DFT results

RbBF₄ (rubidium fluoroborate) (space group No. 141) by DFT (r2SCAN) => electronic dielectric constant 1.89
LiRaBr₃ (space group No. 140) by DFT (r2SCAN) => electronic dielectric constant 3.50
Ca₂AlVO₆ (space group No. 12) by DFT (r2SCAN) => electronic dielectric constant 5.66, wavenumber of the lowest optical phonon at the Γ point 65 cm⁻¹, highest Γ-point phonon frequency including LO–TO splitting 840 cm⁻¹, average frequency ω_avg of the polar lattice vibrations 216 cm⁻¹
RbBr3 (space group R-3m) by DFT (r2SCAN) => electronic dielectric constant 3.73
K₂AgNbO₄ (space group No. 38) by DFT (r2SCAN) => electronic dielectric constant 4.48, wavenumber of the lowest optical phonon at the Γ point 89 cm⁻¹, highest Γ-point phonon frequency including LO–TO splitting 795 cm⁻¹, average frequency ω_avg of the polar lattice vibrations 156 cm⁻¹
WTeO₆ (space group No. 149) by DFT (r2SCAN) => electronic dielectric constant 5.57, wavenumber of the lowest optical phonon at the Γ point 203 cm⁻¹, highest Γ-point phonon frequency including LO–TO splitting 919 cm⁻¹
Na₄LiMg₂AlF₁₂ (space group No. 4) by DFT (r2SCAN) => electronic dielectric constant 1.90, wavenumber of the softest optical phonon 74 cm⁻¹, highest Γ-point phonon frequency including LO–TO splitting 676 cm⁻¹, Pekar factor 1/ε_∞ − 1/ε_0 0.386
Tl2IBr (space group Fm-3m) by DFT (r2SCAN) => electronic dielectric constant 6.10
LaSBr (lanthanum sulfobromide) (space group No. 62) by DFT (r2SCAN) => electronic dielectric constant 5.60, wavenumber of the lowest optical phonon at the Γ point 63 cm⁻¹, highest Γ-point phonon frequency including LO–TO splitting 305 cm⁻¹, average frequency ω_avg of the polar lattice vibrations 99 cm⁻¹
β-tellurium(IV) oxide by DFT (r2SCAN) => electronic dielectric constant 4.74 [measured: TeO2 (alpha, tetragonal paratellurite, P41212): electronic permittivity = 5.38 (single crystal, along c, 300 K, FT-IR reflectance)]
monoclinic tungstia (space group No. 14) by DFT (r2SCAN) => electronic dielectric constant 5.33, wavenumber of the softest optical phonon 35 cm⁻¹, highest Γ-point phonon frequency including LO–TO splitting 1075 cm⁻¹, refractive index for light polarised along the slowest principal axis 2.48, maximum principal value of the tungsten Born effective charge tensor 10.29 e [measured: electronic permittivity = 5 (300 K)]
rock salt silver monobromide by DFT (r2SCAN) => electronic dielectric constant 5.23, wavenumber of the softest optical phonon 83 cm⁻¹, highest Γ-point phonon frequency including LO–TO splitting 127 cm⁻¹, vibrational frequency of silver moving in phase with its own copies 65 cm⁻¹ [measured: electronic permittivity = 4.62 (298 K)]
NaLi3SiO4 (space group I4/m) by DFT (r2SCAN) => electronic dielectric constant 2.51, wavenumber of the softest optical phonon -66 cm⁻¹, highest Γ-point phonon frequency including LO–TO splitting 1028 cm⁻¹
BaGeSe₃ (space group No. 36) by DFT (r2SCAN) => electronic dielectric constant 6.65
PbAcO₂Cl (space group No. 63) by DFT (r2SCAN) => electronic dielectric constant 4.39, wavenumber of the lowest optical phonon at the Γ point 74 cm⁻¹, highest Γ-point phonon frequency including LO–TO splitting 523 cm⁻¹, average frequency ω_avg of the polar lattice vibrations 128 cm⁻¹
Pb₂Si₂PoO₈ (space group No. 166) by DFT (r2SCAN) => electronic dielectric constant 4.98
Ga2SiO5 (space group P21/m) by DFT (r2SCAN) => electronic dielectric constant 2.98, wavenumber of the lowest optical phonon at the Γ point 135 cm⁻¹, highest Γ-point phonon frequency including LO–TO splitting 1223 cm⁻¹
MgCN₂ (magnesium carbodiimide) (space group No. 166) by DFT (r2SCAN) => electronic dielectric constant 3.22
Li₂NiP₂ (space group No. 63) by DFT (r2SCAN) => electronic dielectric constant 10.02
RaHfS3 (space group Pnma) by DFT (r2SCAN) => electronic dielectric constant 6.22
isokite (CaMg(PO₄)F) by DFT (r2SCAN) => electronic dielectric constant 2.62, wavenumber of the lowest optical phonon at the Γ point 37 cm⁻¹, highest Γ-point phonon frequency including LO–TO splitting 1117 cm⁻¹, lowest polar phonon frequency 70 cm⁻¹, zero-frequency birefringence 2.27
TiO(SO4) (space group Cc) by DFT (r2SCAN) => electronic dielectric constant 3.57, wavenumber of the lowest optical phonon at the Γ point 80 cm⁻¹, highest Γ-point phonon frequency including LO–TO splitting 1287 cm⁻¹, summed width of the hyperbolic frequency windows 624 cm⁻¹, lowest polar phonon frequency 238 cm⁻¹
RbScTe2 (space group R-3m) by DFT (r2SCAN) => electronic dielectric constant 6.97
anti-K2NiF4-type Sr₄Sb₂O by DFT (r2SCAN) => electronic dielectric constant 7.19